Q: What does r²SCAN+rVV10 give for AlCsTe₂ in #15?
A: The bulk modulus is 22 GPa.

Task: estimate the r²SCAN+rVV10 result for Cd₂PtLa in #63.
Answer: modulus of rigidity (G) 34 GPa and elastic modulus 91 GPa

Task: estimate the r²SCAN result for the (110) facet of zincblende CoN (slab: large).
Answer: E_ad of F using r²SCAN -0.13 eV

Q: What does r²SCAN give for the point defect Heᵢ in ZnTa₂TiC₂ in #194?
A: The binding energy of a single interstitial He atom is -1.71 eV, the ΔV_rel(He_i) is 5.6 Å³ and the change in total magnetization of the cell upon insertion of one He atom is 0.00 μ_B.

Task: estimate the r²SCAN+rVV10 result for Ac₂SbTe in #123.
Answer: formation energy per atom -1.68 eV/atom

Q: What does HSE06+D3 give for CuAgSrSiSe₄ in #82?
A: The total magnetic moment per atom is 0.00 Bohr magnetons per atom.

Q: What does r²SCAN give for the (101) facet of Ga₂Mn in #2?
A: The surface energy per unit area is 1.05 J m⁻².

Task: estimate the r²SCAN+rVV10 result for Mg3CdSe4 in P-43m.
Answer: formation energy per atom -1.27 eV/atom

Task: estimate the r²SCAN+rVV10 result for CsKAgNbS4 in C2/c.
Answer: V/N 29.2 A^3/atom

Q: What does r²SCAN give for Ti4Co4SnSb3H in Cm?
A: The density is 7.42 g/cc and the E_coh is 4.42 eV/atom.

Task: estimate the r²SCAN+rVV10 result for In2SeS2 in R-3m.
Answer: V/N 23.3 A^3/atom

Q: What does r²SCAN give for In₉Rh₄La₁₁ in #65?
A: The formation energy per atom is -0.76 eV/atom.

Task: estimate the r²SCAN result for Tl2GeO3 in P212121.
Answer: modulus of rigidity (G) 9 GPa and elastic modulus 21 GPa

Task: estimate the r²SCAN result for Hf₃₁CaC₁₆N₁₆ in #160.
Answer: formation energy per atom -1.53 eV/atom

Q: What does r²SCAN give for AcPt4In in F-43m?
A: The total magnetic moment per atom is 0.00 Bohr magnetons per atom.

Task: estimate the r²SCAN with independent particles and HSE06's gap result for WBe₄N₄ in #156 (gap: HSE06, wavelength: 589, thickness: 500).
Answer: absorption coefficient at 589 nm 1.29 per μm, photovoltaic efficiency limit for an absorber thickness of 500 nm 11.5 % and high-frequency dielectric constant ε_∞ in the independent-particle approximation 7.04

Task: estimate the r²SCAN result for Cu₂BaTe₂ in #62.
Answer: density 6.66 g/cc, energy above the convex hull of competing phases 27 meV per atom and E_coh 3.74 eV/atom

Q: What does r²SCAN+rVV10 give for AgBa₂Br₃ in #11?
A: The total magnetic moment per atom is 0.00 Bohr magnetons per atom.

Task: estimate the r²SCAN result for GdHf16V(CN2)9N18 in Cm.
Answer: bulk modulus 164 GPa

Task: estimate the r²SCAN result for the (10-12) surface of AlNbO3 in P-62m.
Answer: surface energy per unit area 2.11 J m⁻²

Task: estimate the r²SCAN result for the (201) surface of PdBi2 in Pnnm.
Answer: surface energy per unit area 0.64 J m⁻²

Q: What does r²SCAN give for the (022̄1) facet of MoTe₁₅O₄₈ in #148 (remark: may be polar)?
A: The surface energy per unit area is 1.38 J m⁻².

Task: estimate the r²SCAN result for Bi₂LaO₄I in #123.
Answer: density 7.89 g/cc, energy above the convex hull of competing phases -55 meV per atom and E_coh 4.69 eV/atom

Task: estimate the r²SCAN result for TiMg₄Na₂F₁₄ in #12.
Answer: formation energy per atom -3.63 eV/atom

Task: estimate the G₀W₀@r²SCAN result for HgBa₂Se₂ in #129 (start: r²SCAN).
Answer: minimum over k of E_c(k) − E_v(k) in r2SCAN-based G0W0 2.37 eV and E_g,dir − E_g (G0W0 on r2SCAN) 0.98 eV

Task: estimate the r²SCAN result for Pt₂SiP₆ in #14.
Answer: bulk modulus 161 GPa

Task: estimate the r²SCAN+rVV10 result for GeSe₂ in #227.
Answer: formation energy per atom -0.16 eV/atom
In the lab, GeSe2 (phase not stated) shows a formation enthalpy of -0.322 eV/atom (single crystal, 298.15 K, mean of two discrepant calorimetric methods, uncertainty 12 kJ/mol, fluorine combustion).

Task: estimate the HSE result for Nd₂O₃ in #167 (remark: 4f levels left out).
Answer: theoretical smallest direct band-gap energy E_g,dir 5.65 eV
When Nd2O3 (Ia-3) is measured, the optical gap is 4.8 eV (give or take 0.1, at an unstated temperature, by spectroscopic ellipsometry, on an epitaxial film).

Task: estimate the r²SCANh result for Cu24As7PoS31I in Cm.
Answer: total magnetic moment per atom 0.00 Bohr magnetons per atom

Task: estimate the r²SCAN+U result for W₂Y₅O₁₂ in #12.
Answer: density 6.63 g/cc and energy above the convex hull of competing phases 26 meV per atom

Task: estimate the r²SCAN result for the (211) facet of Cu₄MgSc₃ in #229.
Answer: work function 3.25 eV

Q: What does r²SCAN give for ordered ScGa₀.₅Al₀.₅Te₃ in #11?
A: The modulus of rigidity (G) is 15 GPa and the elastic modulus is 37 GPa.